Calculated properties

orthorhombic InCdAgSb2 (Cmc2_1), ε_biax = +2% in the (001) plane
functional: SCAN
computed E_gap: 0.00 eV

monoclinic ordered W0.5Mo0.5O3 (P2_1), ε_biax = +2% in the (001) plane
functional: DFT-PBE
computed E_gap: 1.28 eV

MgZnO2 (P3m1)
functional: vdW-DF-C09
computed E_gap: 1.84 eV
experiment: Mg0.5Zn0.5O (alloy): band gap = 4.5 eV (film)

tetragonal ordered Cd0.5Hg0.5S (P-4m2)
functional: DFT-HSE06
computed E_gap: 0.94 eV

rhombohedral HfTiCN (R3m), +2.4% strain applied along the [1-100] axis
functional: DFT-PBEsol
computed E_gap: 0.00 eV

cubic SnBaO3 (Pm-3m), using the SrSnO3 cell parameters
functional: HSE06@PBE
computed E_gap: 3.24 eV
experiment: unstrained SnBaO3 (Pm-3m): band gap = 3.15 eV (powder, diffuse reflectance)

Si2CGe (P3m1)
functional: WC
computed E_gap: 0.00 eV

tetragonal AlGaIn2As4 (P-4m2)
functional: DFT-HSE06
computed E_gap: 0.67 eV

tetragonal InPd5As (P4/mmm), +3% biaxial (001) strain at constant perpendicular cell length
functional: DFT-PBEsol
computed E_gap: 0.00 eV

PbSb2O6-type SrSb2O6, ε_biax = +1.5% in the (0001) plane
functional: HSE06@PBE
computed E_gap: 4.13 eV
experiment: unstrained SrSb2O6 (P-31m): band gap = 5.0 eV (powder, optical)

monoclinic Al3Y2BN6 (Cm)
functional: HSE06@PBE
computed E_gap: 3.21 eV

hexagonal ordered W0.5Mo0.5Se2 (P-6m2), +4.5% biaxial (0001) strain at constant perpendicular cell length
functional: DFT-HSE06
computed E_gap: 0.86 eV
experiment: W0.5Mo0.5Se2 (monolayer, P63/mmc): optical gap = 1.57 eV (monolayer, 300 K, photoluminescence)